How well do first-principles methods describe Ho3SbO3 (C2/m)?

Volume
- calculated, r2SCAN meta-GGA: 18.07 Å³/atom
- experiment: 18.28 Å³/atom (293 K, diffraction)